Na3SiTe3 (P21/c): theory against experiment

Volume: calculated: r2SCAN+rVV10 30.38 Å³/atom; r2SCAN 31.19 Å³/atom | measured: 30.87 Å³/atom (diffraction)
Density: calculated: r2SCAN 3.65 g/cm³; r2SCAN+rVV10 3.75 g/cm³ | measured: 3.7 g/cm³ (K6Sn2Te6 type, direct density measurement)